DFT results

Te<sub>7</sub>Se<sub>5</sub> (P1) was studied in PET-OMat-S+D3(BJ) (machine-learned potential), where its volume equals 29 Å³/atom. When Ta3Sb (Pm-3n) is measured, the volume is 18.24 Å³/atom (diffraction). Ta<sub>3</sub>Sb (tantalum antimonide) (Pm-3n) was studied in DFT-PBE, where its volume equals 19 Å³/atom. ordered InAl<sub>0.5</sub>Ga<sub>0.5</sub>S<sub>3</sub> (P1) was studied in DFT-PBEsol, where its volume equals 24 Å³/atom. In2SeS (Pm) was studied in PET-MAD-S 1.6+D3(BJ) (machine-learned potential), where its volume equals 28 Å³/atom. Within DFT-PBE, Ti2TaNbO8 (Immm) is found to have a volume of 11 Å³/atom. Within DFT-r2SCAN, TaNb3C2N2 (I4/mmm) is found to have a volume of 11 Å³/atom. Measurements on PtGe (Pnma) find a volume of 16.14 Å³/atom (diffraction). Within DFT-PBE, orthorhombic platinum monogermanide is found to have a volume of 17 Å³/atom. When Ca2MgWO6 (P21/c) is measured, the volume is 11.60 Å³/atom (293 K, diffraction). Within MACE-MPA-0 (machine-learned potential), Ca2MgWO6 (P21/c) is found to have a volume of 12 Å³/atom. the Ag-Pt compound Ag<sub>3</sub>Pt (Pm-3m) was studied in DFT-PBEsol, where its volume equals 16 Å³/atom. Within r2SCAN+D3(BJ), ordered Hf<sub>0.5</sub>Zr<sub>0.5</sub>S<sub>1.5</sub>Te<sub>0.5</sub> (Cm) is found to have a volume of 25 Å³/atom. When CoSn2 (I4/mcm) is measured, the volume is 18.42 Å³/atom (diffraction). Within DFT-PBEsol, CoSn2 (I4/mcm) is found to have a volume of 18 Å³/atom. In experiments on GaTe (C2/m), the volume is 29.94 Å³/atom (diffraction). hexagonal GaTe (P63/mmc) was studied in DFT (LDA), where its volume equals 29 Å³/atom. Within DFT-PBEsol, ordered KLiHf<sub>0.5</sub>Ti<sub>0.5</sub>N<sub>2</sub> (I-42m) is found to have a volume of 16 Å³/atom. Within DFT-PBE, V<sub>2</sub>CoNiSi<sub>2</sub> (vanadium cobalt nickel silicide) (P-4m2) is found to have a volume of 13 Å³/atom. ordered Ba<sub>0.75</sub>Sr<sub>0.25</sub>Pb (Cm) was studied in DFT-PBE, where its volume equals 41 Å³/atom. Experimentally, GaAs (F-43m) has a volume of 22.59 Å³/atom (diffraction). Within DFT-PBE, zincblende gallium arsenide (F-43m) is found to have a volume of 24 Å³/atom. Within DFT-PBE, In5P3As2 (Cm) is found to have a volume of 28 Å³/atom. ordered LiIn<sub>0.75</sub>Ga<sub>0.25</sub>Se<sub>2</sub> (R3m) was studied in MACE-MPA-0+D3(BJ) (machine-learned potential), where its volume equals 25 Å³/atom. Ni<sub>3</sub>SnPbS<sub>2</sub> (nickel tin lead sulfide) (R-3m) was studied in SevenNet-0 (machine-learned potential), where its volume equals 17 Å³/atom. Hf<sub>3</sub>Co<sub>2</sub>Si<sub>3</sub> (hafnium cobalt silicide) (Cmcm) was studied in SevenNet-l3i5 (machine-learned potential), where its volume equals 15 Å³/atom. Within DFT-r2SCAN, ordered HgIn<sub>0.5</sub>Ga<sub>1.5</sub>Se<sub>4</sub> (C2) is found to have a volume of 27 Å³/atom. Within GFN1-xTB (tight binding), ordered Sn<sub>0.375</sub>Si<sub>0.125</sub>Ge<sub>0.5</sub> (P-43m) is found to have a volume of 27 Å³/atom. Within MACE-MPA-0+D3(BJ) (machine-learned potential), ordered Hf<sub>0.25</sub>Zr<sub>0.5</sub>Ti<sub>0.25</sub>SO (C2) is found to have a volume of 17 Å³/atom. Sr2RuSnO6 (#87) was studied in DFT-PBE, where its volume equals 13 Å³/atom. Within DFT-PBEsol, HfSn<sub>2</sub>GeO<sub>8</sub> (P2/m) is found to have a volume of 12 Å³/atom. Within PET-MAD-S 1.6 (machine-learned potential), Ta<sub>2</sub>NbW<sub>3</sub>C<sub>5</sub> (tantalum niobium tungsten carbide) (P1) is found to have a volume of 11 Å³/atom. LiSi<sub>2</sub>N<sub>3</sub> (Cmc2<sub>1</sub>) was studied in DFT-PBE, where its volume equals 10 Å³/atom. Experimentally, KPd2O3 (R-3m) has a volume of 16.66 Å³/atom (293 K, diffraction). KPd<sub>2</sub>O<sub>3</sub> (potassium palladium oxide) (R-3m) was studied in DFT-PBE, where its volume equals 17 Å³/atom. the Ti-Cu-Al compound TiCu<sub>6</sub>Al (Pmm2) was studied in DFT-r2SCAN, where its volume equals 12 Å³/atom. As measured, LiTaO3 (R3c) has a volume of 10.57 Å³/atom (293 K, diffraction). Within DFT-PBEsol, lithium tantalate (Cmcm) is found to have a volume of 14 Å³/atom. Within PET-OMAD-S (machine-learned potential), SrCuSb (strontium copper antimonide) (P6<sub>3</sub>/mmc) is found to have a volume of 25 Å³/atom. Experiment gives Ir (Fm-3m) a volume of 14.15 Å³/atom (diffraction). Within vdW-DF-C09, hcp Ir (P63/mmc) is found to have a volume of 14 Å³/atom.